Calculated properties

According to DFT-HSE06, ordered Zr0.5Ti0.5O2 (Pmn21) has a calculated bandgap of 4.98 eV. In the lab, Zr0.5Ti0.5O2 (alloy, Pbcn) shows a band gap of 3.65 eV (diffuse reflectance at room temperature).